CdI2-type platinum diselenide, two-dimensional structure, 2 layers by LDA => ionization potential 5.06 eV
gallium(II) sulfide, neutral V_S in a sheet, 36-atom cell by PBE+D3(BJ) => ionization potential 5.78 eV
(110)-oriented tin diselenide surface [I4̄2d], 17.8 Å film by PW91 => ionization potential 6.16 eV
Sn5S7Se3 [Cm], sheet, 1 layer by PBE+D3(BJ) (remark: doubtful) => ionization potential 6.23 eV
(001)-oriented anosovite-type tantalum(V) nitride surface, 10.2 Å film by RPBE => ionization potential 4.30 eV; vs experiment: Ta3N5 (orthorhombic, Cmcm): ionisation energy 6.2 eV (nanostructure, UPS)
(112̄0)-oriented Al₂NP surface [R3m], 5.2 Å film by HSE06 => ionization potential 5.74 eV
Bi₃SbS₂Te₄ [Cm], two-dimensional structure, 2 layers by rev-vdW-DF2 (remark: doubtful) => ionization potential 5.10 eV
cotunnite (PbCl2) [Pnma], (100) surface, 7.5 Å film by HSE06@PBE => ionization potential 6.40 eV
(101̄0)-oriented Ga₃AlIn₂N₆ surface [P31m], 4.9 Å film by HSE06@PBE => ionization potential 5.97 eV
delta-GaSe [P63mc], sheet, 3 layers by HSE06@PBE => ionization potential 5.70 eV; vs experiment: GaSe (P-6m2): ionisation energy 5.4 eV (ultraviolet photoemission in ultrahigh vacuum)
Y2O3, (100) film, about 11 Å thick by r2SCAN => ionization potential 5.37 eV
(010)-oriented PbSn₂O₃ surface [P2₁/m], 7.9 Å film by HSE06@PBE => ionization potential 4.84 eV
In5GaSe6 [Cm], sheet, 1 layer by HSE06@PBE (remark: doubtful) => ionization potential 6.26 eV
zirconium triselenide [P2₁/m], two-dimensional structure, 1 layer by LDA => ionization potential 5.44 eV
thortveitite-type In2Ge2O7 [C2/m], (110) surface, 16.0 Å film by PBE => ionization potential 7.36 eV
Al2AsSb [R3m], (11-20) surface, 4.2 Å film by WC => ionization potential 5.37 eV
Si₃H [P3̄m1], two-dimensional structure, 1 layer by HSE06@PBE => ionization potential 4.96 eV
Ge2AsP [Cm], sheet, 2 layers by revPBE+D3(BJ) (remark: doubtful) => ionization potential 4.64 eV
Sc2InGaO6 [P-3m1], (10-10) surface, 5.8 Å film by rSCAN => ionization potential 6.21 eV
(001)-oriented B1 scandium nitride surface, 6.8 Å film by HSE06 => ionization potential 4.06 eV
ZnPbCl₆, two-dimensional structure by HSE06@PBE => ionization potential 9.02 eV
(100)-oriented hafnium oxide surface [P4₂/nmc], 8.8 Å film by r2SCAN => ionization potential 5.29 eV
Sn2GeSi [P3m1], (11-20) surface, 6.4 Å film, hydrogen-capped by PBE => ionization potential 5.00 eV
CaH2O2 [P-3m1], sheet, 2 layers by LDA => ionization potential 4.92 eV